DFT results

Crystal, Symmetry, System, Theory, Remark, Result, experimental value
germanium(II) sulfide, #186, "two-dimensional structure, thickness of 2 layers", v2-sregTM, doubtful, EA 5.04 eV, GeS (Pnma): electron affinity 4.11 eV (photoemission ionisation energy minus band gap)
Cu4CrSe4, #121, "substitutional W on the Cr site, 1 out of 4", PBEsol, -, ΔE_sub 1.05 eV, -
Eu2PBr, #166, -, HSEsol, -, total magnetic moment per atom 3.50 μB per atom, -
Sc4ZrNi2Bi, Fmmm, "Sb substituting for Bi, 1 in 4", r2SCAN+SOC, doubtful: it includes the strain energy of another functional's geometry, ΔE_sub -0.81 eV, -
ordered Cd0.2Zn0.8Se0.8Te0.2, #44, "(100) face, t_film = 8.2 Å", HSEsol, -, calculated smallest direct gap 2.365 eV, -
TiNiCu2, -, "(001)-cut slab, ~10 Å thick ({001} of the parent tetragonal lattice), outermost Cu replaced by Co", r2SCAN, -, work function 4.23 eV, -
MnAlSi, #129, "(100) face, t_film = 9.5 Å", PBEsol, -, total magnetic moment per atom 0.65 μB per atom, -
MnCoO4, #74, "(110) face, t_film = 4.0 Å", HISS, -, calculated E_gap 2.17 eV, -
SrSnS2, #11, "(010) face, t_film = 4.1 Å", PBEsol+D3(BJ), doubtful: it includes the strain energy of another functional's geometry, surface energy 0.77 J m-2, -
NbWS3Se, Pm, "sheet, 1 layer", r2SCAN+D3(BJ), -, energy of cleavage 0.49 J m-2, -
vanadium disilicide, #139, "neutral Si vacancy defect, vanadium-rich, 27 atoms/cell", HSE06, doubtful: it includes the strain energy of another functional's geometry, ΔEf 2.65 eV, -
LiCaCl3, #161, "neutral Li-on-Ca antisite, 40 atoms per supercell", r2SCAN+rVV10, "doubtful: the moment doesn't fit the electron count, so bands are partly filled on this k-mesh", total spin moment per cell 0.828 μ_B; highest spin magnetic moment among all atomic sites 0.091 μ_B, -
Nb2MoSi2, #127, "neutral Nb-on-Mo antisite, 30-atom supercell, referenced to the pure elements", SevenNet-l3i5 (machine-learned potential), -, ΔEf -0.16 eV, -
Sc3Co2Pd, #123, -, PBEsol+DMFT, -, long-time d-shell moment in the paramagnet (maximum over sites) 0.333 μ_B; instantaneous d-shell moment (maximum over sites) 1.431 μ_B, -
Hf2Ni2Si3, #11, "substitutional As on the Si site (3-fold site), 1 out of 12", rVV10, -, electronic density of states near the Fermi level (within about 0.4 eV) 0.428 states/eV per atom, -
MgHg2Te3, Imm2, "(100) surface, 9.2 Å film", LDA, -, EA 4.37 eV, -
Mo5RuPtAl, Pmm2, -, r2SCAN+D3(BJ)-ATM, -, electronic density of states near the Fermi level (within about 0.4 eV) 0.581 states/eV per atom, -
VRh3, P63/mmc, "(0001) surface, 12.8 Å film", PBEsol, -, surface energy 2.69 J m-2, -
YRh3P, #107, "(100) face, t_film = 5.9 Å", r2SCAN+SOC, doubtful: it includes the strain energy of another functional's geometry, surface energy 1.84 J m-2, -
scandium orthotantalate, #10, -, r2SCAN-L, -, calculated largest gap near EF 3.661 eV; calculated energy gap between occupied and unoccupied states 3.661 eV, -
L12 titanium trialuminide, #221, -, r2SCAN+SOC, -, electronic density of states near the Fermi level (within about 0.4 eV) 0.502 states/eV per atom, -
CsBi2F7, #65, "(100) face, t_film = 10.9 Å", HISS, -, ionization energy 7.74 eV, -
CuAg3V4O12, #71, -, r2SCAN, -, average bond length from Ag to its 4 closest atoms 2.331 Å, -
CoPt2Cu4, #71, "(100) face, t_film = 5.3 Å", PBEsol, -, work function 4.76 eV, -